First-principles data

Within DFT (PBE), GeO2 in P1 is found to have a cell volume per atom of 24.9 Å³ per atom. In experiments on GeO2 (P42/mnm), the volume is 9.26 Å³/atom (diffraction).
ScB3C3 in Pm-3n was studied in DFT (r2SCAN), where its net magnetic moment μ equals 0.00 μB per atom.
Within r2SCAN+U, iron dioxide (FeO2) in No. 14 is found to have a ρ of 4.46 g/cm³ and an E_compound − E_competing phases of 209 meV per atom.
LiNbO3-type lithium tantalate was studied in DFT (r2SCAN), where its net magnetic moment μ equals 0.00 μB per atom.
Li2CrMoO4 in No. 166 was studied in r2SCAN+U, where its enthalpy of formation equals -2.21 eV per atom.
Within HSE06+D3, SO3I3Cl in No. 4 is found to have a cell volume per atom of 27.2 Å³ per atom.
Li4TaO4F in No. 12 was studied in DFT (r2SCAN), where its cell volume per atom equals 9.1 Å³ per atom.
Tl2Hf3Se4Br6 in No. 148 was studied in r2SCAN+rVV10, where its ρ equals 6.57 g/cm³, its E_compound − E_competing phases equals 11 meV per atom and its energy of cohesion equals 4.39 eV per atom.